half-Heusler lithium zinc nitride by rVV10 → E_form -0.34 eV atom⁻¹ [measured: formation enthalpy -137 kJ/mol (powder, high-temperature oxide melt drop solution calorimetry)]